SG4 predicts that Ti3Ni3In2Ga (Amm2) has a theoretical band gap of 0.00 eV. MACE-MPA-0 (machine-learned potential) gives Mo4CoSi (I422) an incompressibility of 275 GPa. PBEsol+U predicts that intermetallic LaTi$_{2}$Mn$_{3}$ (P4/mmm) has a theoretical band gap of 0.00 eV. B3PW91 predicts that In$_{2}$GaAsSb$_{2}$ (P-4m2) (remark: doubtful: the run may have ended in a false, metastable or unconverged electronic or spin state) has a theoretical smallest direct gap of 0.314 eV. DFT (r2SCAN) predicts that B$_{2}$PSb (R3m) (+1% uniaxial strain along [0001]) has a mean ε$_{trans}$ of -0.110 %. PBEsol+DMFT predicts that intermetallic PdNiGaAl (P4mm) has a theoretical band gap of 0.00 eV. DFT (r2SCAN) gives BSiAsN$_{4}$ (R3) an enthalpy of formation of -0.52 eV/atom. PET-OMAD-S (machine-learned potential) predicts that scandium(III) selenide (R-3c) has a Hill shear modulus of 30.36 GPa, a VRH Young's modulus of 79.12 GPa, an elastic constant C$_{11}$ of 98.66 GPa, an elastic constant C$_{12}$ of 46.56 GPa, an elastic constant C$_{13}$ of 51.27 GPa and an elastic constant C$_{33}$ of 107.9 GPa. PET-MAD-S 1.6+D3(BJ) (machine-learned potential) gives Mg$_{6}$S$_{5}$ (magnesium sulfide) (C2/m) an enthalpy of formation of -1.49 eV/atom. hybrid DFT (HSE06) predicts that ScAlN$_{2}$ (scandium aluminum nitride) (I4$_{1}$/amd) (at 8 GPa) has a theoretical smallest direct gap of 2.174 eV. TASK predicts that β-InSe (P63/mmc) (+1% uniaxial strain along [11-20]) has a theoretical band gap of 1.46 eV. Measurements on InSe (P63/mmc) find a band gap of 1.34 eV (as the energy of the lowest free exciton, at 17 K, by optical absorption, on a single crystal). optB88-vdW gives intermetallic Ti$_{5}$In (P2/m) a DOS near E$_{F}$ (about ±0.4 eV) of 1.378 states/eV per atom. PBEsol+DMFT predicts that NbZrCN (R3m) has a max. long-lived d moment (PM state) of 0.082 μB, a max. instantaneous d moment of 1.641 μB and a mass enhancement m*/m of 1.059. hybrid DFT (HSE06) gives SrIr2As2 (I4/mmm) an enthalpy of formation of -0.74 eV/atom. PBEsol+U gives Zn$_{3}$S$_{2}$Se (R3m) (+4.5% biaxial strain in the (0001) plane, other dimensions held) a ΔE vs. the undeformed cell of 38.14 meV atom⁻¹ and an average in-plane stress (σ$_{xx}$ + σ$_{yy}$)/2 (tensile > 0) of 6.429 GPa. QSGW predicts that rhombohedral LaAlO3 (R-3c) (+0.75% shear strain between [1-100] and [11-20]) (remark: doubtful: the cell may not be fully relaxed) has a theoretical smallest direct gap of 6.292 eV. When unstrained LaAlO3 (perovskite, R-3c) is measured, the band gap is 5.6 eV.